First-principles data

[PBEsol] Ca6Sn2NF in I4/mmm: calculated gap between the highest occupied and lowest unoccupied levels = 0.056 eV
[optPBE-vdW] Ca2Pt2GaSn3 in Cm (remark: doubtful: it includes the strain energy of another functional's geometry): formation enthalpy = -0.72 eV atom⁻¹
[MACE-MPA-0 (machine-learned potential)] Y3NiIn2Ga3 in P-62m (remark: without LO-TO splitting): highest Γ-point phonon frequency = 171 1/cm
[r2SCAN] AuAg2Sn in P4/mmm, neutral Ag antisite on the Au site, 32-atom supercell, elemental reference states: formation enthalpy = 0.20 eV
[SevenNet-l3i5 (machine-learned potential)] MgHgZn2SeS3 in Cm: volume = 23.4 A^3/atom
[PBEsol+D3] CdSnO2 in P1, neutral O vacancy (next to 3 Cd and 1 Sn), 24-atom cell, from the pure elements: formation enthalpy = 3.59 eV
[HSE06] sodium hexafluorotitanate in P-31m: volume = 13.1 A^3/atom; vs lab value: Na2TiF6 (P-3m1): volume = 13.93 Å³/atom (diffraction)
[mBEEF] WAl5 in P6322, Zn atom occupying a W lattice site, 1 out of 8 (remark: doubtful: it includes the strain energy of another functional's geometry): substitution energy = 2.13 eV
[r2SCAN+SOC] FrAgSnCl4F2 in C2 (remark: doubtful: the cell and its end members may not have kept one structure): FrAgSnF6–FrAgSnCl6 mixing energy (P312 endmembers as reference) = -24.55 meV/atom
[PBEsol] (11-20) BaIrPdO6 surface in P312, 10.5 Å thick (remark: doubtful): DOS near EF (about ±0.2 eV) = 0.518 states/eV per atom, electron spin polarization in an energy window around EF = 40.32 %, largest on-site spin moment = 0.369 μB
[r2SCAN] (100) La2NTe surface in P4/nmm, 9.4 Å thick: mean nearest-neighbour distance = 2.549 angstrom, film thickness t from the outermost nuclear positions = 7.579 angstrom, min. internuclear distance = 2.227 angstrom
[PET-OMat-S (machine-learned potential)] CdZn2Se3, neutral Zn vacancy in a sheet, 36-atom supercell, elemental reference states: formation enthalpy = 2.05 eV
[r2SCAN] YHf2Rh3 in P4/mmm, neutral Y vacancy, 24 atoms/cell: mean outward relaxation of the nearest neighbours around the defect = 0.004 angstrom, maximum host-atom displacement = 0.126 angstrom
[SOGGA] ZrPdAg in P4/nmm, Mo atom occupying a Zr lattice site, 1 out of 8: substitution energy = 1.11 eV
[r2SCAN+SOC] Ti4Ir3 in P63/m: DOS near EF (about ±0.4 eV) = 0.599 states/eV per atom
[PBEsol+DMFT] TaVPt4Ni2 in C222: largest long-lived d-shell local moment in the paramagnetic state = 0.549 μB, max. d-shell μ_inst = 1.967 μB, quasiparticle mass enhancement 1/Z = 1.419
[SevenNet-l3i5 (machine-learned potential)] ZrPtZn2 in F-43m, (110) surface, 4.5 Å film: surface energy = 0.85 J/m^2
[HISS] (11-20) Sc2TeS surface in P63/mmc, 3.8 Å thick: DOS near EF (about ±0.4 eV) = 0.516 states/eV per atom
[r2SCAN] Fe10Si, (100) film, about 10 Å thick: net magnetization = 2.38 μ_B/atom
[HSE06] (10-10) BaPd2Ga surface in P63/mmc, 11.4 Å thick (remark: doubtful: it includes the strain energy of another functional's geometry): surface energy = 1.01 J/m^2
[rev-vdW-DF2] Y3Co2Al9 in Immm: DOS near EF (about ±0.4 eV) = 0.433 states/eV per atom
[PBEsol] TmFe2Si2 in I4/mmm: unit-cell parameter a = 3.869 angstrom, unit-cell edge length c = 9.593 angstrom, mass per unit volume = 7.788 g/cm3, mean nearest-neighbour distance = 2.402 angstrom, min. internuclear distance = 2.250 angstrom
[r2SCAN+D3(BJ)] Ga4Se3S in Cm, two-dimensional crystal, 1-layer-thick film: cleaving energy = 0.26 J/m^2
[rMS-RPBEl] Pd7Te in Fm-3m (remark: doubtful: it includes the strain energy of another functional's geometry): formation enthalpy = -0.15 eV atom⁻¹